DFT results

We ran GW (G₀W₀@PBEsol) on HfSiC2 (space group P63mc) and found that its calculated smallest valence-to-conduction band gap at the same k-point is 1.495 eV.
We ran r2SCAN meta-GGA on HfO8Ti2Zr (space group C2/m, no. 12) (+1% (100) biaxial strain, out-of-plane dimension fixed) and found that its calculated smallest valence-to-conduction band gap at the same k-point is 2.508 eV.
When BaCClNS (space group P21/m, no. 11) is calculated with GGA-PBEsol, the calculated smallest valence-to-conduction band gap at the same k-point is 4.056 eV.
When AlN4Sc3 (space group P-43m, no. 215) (+1.5% [110] uniaxial strain) is calculated with r2SCAN meta-GGA, the calculated smallest valence-to-conduction band gap at the same k-point is 2.877 eV.
When GeMg2O6Si (space group R3, no. 146) (+1% (0001) biaxial strain) is calculated with GW (G₀W₀@PBE), the calculated smallest valence-to-conduction band gap at the same k-point is 6.941 eV.
We ran r2SCAN meta-GGA on Ge2Sc2Te5 (space group P-3m1, no. 164) and found that its calculated smallest valence-to-conduction band gap at the same k-point is 0.776 eV.
We ran r2SCAN meta-GGA on anatase (O2Ti) (+0.8% (100) biaxial strain) and found that its calculated smallest valence-to-conduction band gap at the same k-point is 2.865 eV. In experiments on unstrained O2Ti (anatase, I41/amd), the smallest direct gap is 3.98 eV (experiment quoted from earlier work).
We ran LAK on AsLiN4NaP (space group I-4, no. 82) (-1.5% [001] uniaxial strain) and found that its calculated smallest valence-to-conduction band gap at the same k-point is 5.279 eV.
When AlGaO6Sc2 (space group Cm, no. 8) (at 2.5 gigapascals) is calculated with PBE0, the calculated smallest valence-to-conduction band gap at the same k-point is 6.237 eV.
We ran SCAN on NbO4Y (space group P-4m2, no. 115) (at 3 gigapascals) and found that its calculated smallest valence-to-conduction band gap at the same k-point is 2.640 eV. Measurements on NbO4Y (C2/c) at ambient pressure find a band gap of 4.1 eV.
We ran DFT-LDA on BrIIn2 (space group Cm, no. 8) (+2% (001) biaxial strain) (remark: doubtful: the k-points may have missed a band edge, or a crossing of bands) and found that its calculated smallest valence-to-conduction band gap at the same k-point is 0.660 eV.
We ran PBE0@PBE on InO4P (space group Pnma, no. 62) (-2.4% [010] uniaxial strain) and found that its calculated smallest valence-to-conduction band gap at the same k-point is 5.926 eV.
When gamma-Ge3N4 (space group Fd-3m) (+2% uniaxial strain along [110]) is calculated with revTPSS, the calculated smallest valence-to-conduction band gap at the same k-point is 1.649 eV.
We ran HSE06 hybrid DFT on CsI3Mn (space group P63/mmc, no. 194) (+2% (0001) biaxial strain) and found that its calculated smallest valence-to-conduction band gap at the same k-point is 3.973 eV and its maximum atom-resolved spin moment is 4.520 Bohr magnetons. Experimentally, unstrained CsI3Mn (P63/mmc) has an ordered moment of 3.7 μB (powder, for Mn, neutron diffraction).
When GeSi7 (space group Amm2) is calculated with DFT-LDA, the calculated smallest valence-to-conduction band gap at the same k-point is 0.595 eV.
When GeSi (space group Amm2, no. 38) is calculated with HSE06 hybrid DFT, the calculated smallest valence-to-conduction band gap at the same k-point is 1.177 eV.